[mBEEF] Sc2HfB6 (P6/mmm), neutral vacancy on the B sublattice (V_B), 27-atom host supercell: density of states within about 0.4 eV of the Fermi level = 0.293 states/eV per atom
[r2SCAN] Cu2Al3 (P-3m1), Ta-for-Cu substitution (Ta_Cu), sublattice concentration 1/18: density of states within about 0.4 eV of the Fermi level = 0.259 states/eV per atom
[HSE06] Sc2ZnAl3 (R-3m), Hf-for-Sc substitution (Hf_Sc), sublattice concentration 1/8: density of states within about 0.4 eV of the Fermi level = 0.523 states/eV per atom
[PBEsol] TiV3 (Fm-3m), neutral vanadium antisite on the Ti site, 32-atom host supercell: density of states within about 0.4 eV of the Fermi level = 1.739 states/eV per atom
[HSE06] Pt11In5 (P2/m), neutral Pt-on-In antisite (next to 12 Pt), 32-atom cell: density of states within about 0.4 eV of the Fermi level = 0.458 states/eV per atom
[r2SCAN] ZrRuSi (Cc), neutral vacancy on the Si sublattice (V_Si) (next to 6 Ru and 3 Zr), 36-atom host supercell (remark: doubtful: the average over energy may be far from the value at the Fermi level itself, and can even change the other way): density of states within about 0.4 eV of the Fermi level = 0.395 states/eV per atom
[r2SCAN] Au3In3Sb (R-3), Cd-for-In substitution (Cd_In), sublattice concentration 1/12 (remark: doubtful): density of states within about 0.4 eV of the Fermi level = 0.334 states/eV per atom
[HSE06] Zr3Pd3Zn2Al (Amm2), neutral vacancy on the Zr sublattice (V_Zr) (site 2 of 2), 27-atom host supercell: density of states within about 0.4 eV of the Fermi level = 0.557 states/eV per atom
[HSE06] Ag8PdZnAl2 (I4mm), far pair: density of states within about 0.4 eV of the Fermi level = 0.256 states/eV per atom
[r2SCAN+D3(BJ)+SOC] HfSnS3Te (P3m1), Sb substituting for S (site 2 of 3), 1 in 12 (remark: doubtful): density of states within about 0.4 eV of the Fermi level = 0.249 states/eV per atom
[HSE06] β-TiCu4, (100)-oriented surface, 8.9-Å-thick slab: density of states within about 0.4 eV of the Fermi level = 0.386 states/eV per atom
[LDA] Pt4Cu3Al (C2/m), Au-for-Pt substitution (Au_Pt), sublattice concentration 1/16: density of states within about 0.4 eV of the Fermi level = 0.411 states/eV per atom
[OFR2] Fe5Co2Ni (I4/mmm), neutral Fe-on-Ni antisite, 32-atom cell: density of states within about 0.4 eV of the Fermi level = 0.664 states/eV per atom, spin polarisation near the Fermi level = -46.47 %, net spin moment of the cell = 71.66 μB, largest spin moment on one atom = 2.735 μB
[PBEsol] Ti3Nb2Ru6Al (Pmm2), Ta-for-Ti substitution (Ta_Ti) (next to 8 Ru), sublattice concentration 1/6 (remark: doubtful: the average over energy may be far from the value at the Fermi level itself, and can even change the other way): density of states within about 0.4 eV of the Fermi level = 0.661 states/eV per atom
[GFN1-xTB (tight binding)] B4NP2As (Cm), Si-for-B substitution (Si_B) (next to 3 As and 1 P), sublattice concentration 1/16: density of states within about 0.4 eV of the Fermi level = 0.116 states/eV per atom
[PBEsol] Nb3Ru4Ga (R-3m), Pd-for-Ru substitution (Pd_Ru) (next to 3 Ga, 5 Nb and 6 Ru), 25% Pd-doped: density of states within about 0.4 eV of the Fermi level = 0.804 states/eV per atom
[LDA] SnSi5CGe5 (Cm): density of states within about 0.4 eV of the Fermi level = 0.091 states/eV per atom
[optB88-vdW] Ni3PdB2 (Pm): density of states within about 0.4 eV of the Fermi level = 0.489 states/eV per atom
[r2SCAN] Ni4Zn3Ga (Pmma), neutral vacancy on the Ga sublattice (V_Ga), 32-atom host supercell: density of states within about 0.4 eV of the Fermi level = 0.449 states/eV per atom
[AM05] cubic perovskite strontium ferrate(IV): density of states within about 0.4 eV of the Fermi level = 0.250 states/eV per atom, spin polarisation near the Fermi level = -33.74 %, largest spin moment on one atom = 2.775 μB [experiment: ordered moment 2.96 μB (for Fe, at 2 K, by neutron diffraction, on a single crystal)]
[r2SCAN] Mg3Y3AgCuZn (P-6): density of states within about 0.4 eV of the Fermi level = 0.778 states/eV per atom
[BEEF-vdW] HfTa3C3 (R3m), Nb-for-Ta substitution (Nb_Ta) (site 3 of 3), sublattice concentration 1/12: density of states within about 0.4 eV of the Fermi level = 0.418 states/eV per atom
[HSE06] Sc3Si2 (P4/mbm), Ni-for-Si substitution (Ni_Si), sublattice concentration 1/12: density of states within about 0.4 eV of the Fermi level = 0.563 states/eV per atom
[LDA] Rb2NbCl6 (Fm-3m): density of states within about 0.4 eV of the Fermi level = 0.784 states/eV per atom
[PBEsol] MgLa4Ag2Cu (C2/m): density of states within about 0.4 eV of the Fermi level = 1.057 states/eV per atom
[PBEsol] La14InAl (P4/mmm), neutral In antisite on the La site (In_La) (site 3 of 5), 32-atom host supercell: density of states within about 0.4 eV of the Fermi level = 1.345 states/eV per atom
[GAM] MnNi3Se4 (P-43m), S-for-Se substitution (S_Se), sublattice concentration 1/16 (remark: doubtful: the average over energy may be far from the value at the Fermi level itself, and can even change the other way): density of states within about 0.4 eV of the Fermi level = 0.732 states/eV per atom
[HSE06] Ti2VAu (P4/mmm): density of states within about 0.4 eV of the Fermi level = 0.797 states/eV per atom
[AM05] LaAuIn (Pnma): density of states within about 0.4 eV of the Fermi level = 0.746 states/eV per atom
[SCAN+rVV10] Ge2Se3 (C2/m): density of states within about 0.4 eV of the Fermi level = 0.435 states/eV per atom
[rev-vdW-DF2] ZrTi2AgN (P4/mmm), Hf-for-Zr substitution (Hf_Zr), 12.5% Hf-doped: density of states within about 0.4 eV of the Fermi level = 0.816 states/eV per atom
[PBEsol] Pd3Te8 (R-3), neutral Te antisite on the Pd site (Te_Pd), 33-atom host supercell: density of states within about 0.4 eV of the Fermi level = 0.510 states/eV per atom